Computed values

WZ InP, +1.5% uniaxial deformation along [0001] by GFN1-xTB (tight binding) → mean atomic volume 26.9 Å³/atom [experiment: unstrained InP (F-43m): volume = 25.03 Å³/atom (diffraction)]
CuPt-ordered In<sub>0.5</sub>Ga<sub>0.5</sub>Sb [R3m, No. 160], -2.25% isotropic strain within the (0001) plane by GGA-PBE → mean atomic volume 32.2 Å³/atom
AgCrS<sub>2</sub> (silver chromium sulfide) [P-3m1, No. 164] by HSEsol → calculated E<sub>gap</sub> 1.40 eV
Ge<sub>7</sub>Sn<sub>5</sub> [R3, No. 146] by GGA-PBEsol → mean atomic volume 27.5 Å³/atom
Ru-Cu-Al compound RuCuAl<sub>4</sub> [P2<sub>1</sub>/m, No. 11] by GGA-PBEsol → cell parameter a 4.119 angstrom, b-axis length 5.613 angstrom, cell length c 8.272 angstrom, theoretical density 4.741 g/cm³, average distance from each atom to its closest neighbor 2.480 angstrom, β (conventional cell) 93.46 degrees
CuInO<sub>2</sub> (copper indium oxide) [P4mm, No. 99] by DFT-LDA → mean atomic volume 11.5 Å³/atom [experiment: CuInO2 (R-3m): volume = 13.60 Å³/atom (diffraction)]
In<sub>2</sub>GaAlP<sub>4</sub> (indium gallium aluminum phosphide) [P-4m2, No. 115], +0.5% isotropic strain within the (001) plane by GGA-PBEsol → direction-averaged hole mass m<sub>h</sub> (harmonic mean) 0.206 m0, elastic strain energy 0.360 meV per atom, mean biaxial stress (tension positive) 0.530 GPa
Mn-Fe-Pd-Ni compound MnFePdNi [P4mm, No. 99] by r²SCAN → N(E) within ~0.2 eV of E<sub>F</sub> 0.553 states/eV per atom, average v<sub>F</sub> 4.392 10⁵ m/s, near-E<sub>F</sub> spin polarization -56.20 %, maximum local spin moment 3.872 μB
HfMg<sub>2</sub>GeO<sub>6</sub> [R3, No. 146], +2.25% isotropic strain within the (0001) plane by GGA-PBE → relative change in the (0001) interplanar spacing -1.427 %
HgSbSeS<sub>2</sub>, 2D form by HSE06@PBE → calculated min. direct gap 1.900 eV
Ga<sub>6</sub>TeSe<sub>2</sub>S<sub>3</sub>, 2D form by HSE06@PBE → calculated E<sub>gap</sub> 2.69 eV
ordered Si<sub>0.5</sub>Sn<sub>0.5</sub> [F-43m, No. 216] by GGA-PBE → relative total energy (R3m phase taken as zero) -41.20 meV per atom
ordered Ta<sub>0.5</sub>Nb<sub>0.5</sub>C [Pmc2<sub>1</sub>, No. 26], using the TaNbN<sub>2</sub> cell parameters by GGA-PBE → N(E) within ~0.2 eV of E<sub>F</sub> 0.594 states/eV per atom
VNbS<sub>4</sub> (vanadium niobium sulfide) [Cmmm, No. 65] by GGA-PBE (remark: doubtful: it includes the strain energy of another functional's geometry) → enthalpy of formation -0.77 eV per atom
InSbSeTe2, sheet, +6% biaxial strain in its plane by GGA-PBE → direction-averaged hole mass m<sub>h</sub> (harmonic mean) 0.669 m0, elastic strain energy 46.75 meV per atom, avg. in-plane σ<sub>2D</sub> (tension > 0) 3.557 N/m
Ir-Cu-Al compound IrCuAl<sub>4</sub> [P4/mmm, No. 123] by r²SCAN → mean atomic volume 16.7 Å³/atom